* beta-GaSe, at a pressure of 0.5 GPa: LDA computed smallest direct gap 0.816 eV; vs observed: GaSe (P63/mmc) at ambient pressure: smallest direct gap 1.97 eV (powder, diffuse reflectance)
* AlInN2 (space group R3m): GLLB-SC computed smallest direct gap 1.877 eV; vs observed: Al0.5In0.5N (alloy, wurtzite, P63mc): optical gap 2.56 eV (film, sputtered on sapphire, degenerate n-type 10^20-10^21 cm-3, Burstein-Moss shifted)
* SnSiSSe3, ultrathin sheet: PBEsol computed smallest direct gap 0.495 eV
* PbZnSe2 (space group P-6m2): HSE06 (remark: doubtful: the step to a band edge, which was taken from another method's bands, may not hold here) computed smallest direct gap 0.629 eV
* AlN (space group P6_3/mmc): r2SCAN computed smallest direct gap 3.126 eV; vs observed: AlN (F-43m): smallest direct gap 5.93 eV (film, spectroscopic ellipsometry)
* InGaSe2 (space group R3m): HSE06@PBE (remark: doubtful: the step to a band edge, which was taken from another method's bands, may not hold here) computed smallest direct gap 0.743 eV
* GeSb2SeTe3, sheet, +0.5% uniaxial strain along a shortest lattice vector: LDA computed smallest direct gap 0.502 eV
* fluorite CdF2 (space group Fm-3m), (111) plane strained biaxially by +2.4%: GW (G0W0@LDA) computed smallest direct gap 6.202 eV; vs observed: unstrained CdF2 (Fm-3m): smallest direct gap 8.4 eV
* zinc-blende AlP (space group F-43m), (110) plane strained biaxially by +1.2%: GW (G0W0@PBE) computed smallest direct gap 3.671 eV; vs observed: unstrained AlP (zincblende, F-43m): smallest direct gap 3.62 eV (300 K, excitonic gap, photoluminescence)
* CaPbTi2O6 (space group P4/mmm): LDA computed smallest direct gap 2.070 eV
* GeSiO4 (space group P6_3mc): PBE0+D3(BJ)-ATM computed smallest direct gap 7.071 eV
* MgSiNSb (space group P3m1), +1% uniaxial strain along [0001]: HSE06 computed smallest direct gap 0.753 eV
* Mg2GaAl3O8 (space group C2/m), (100) plane strained biaxially by -2.4%: r2SCAN computed smallest direct gap 4.765 eV
* W4S3Se5 (space group P3m1), (0001) plane strained biaxially by +1.5%: PBE+D3(BJ) computed smallest direct gap 1.073 eV
* cubic perovskite CsPbF3, (001) plane strained biaxially by +1.5%: HSE06@PBE computed smallest direct gap 3.750 eV
* Bi2O3 (space group Fd-3m): HSE06@PBE computed smallest direct gap 4.068 eV; vs observed: Bi2O3 (β, tetragonal, P-421c): band gap 2.58 eV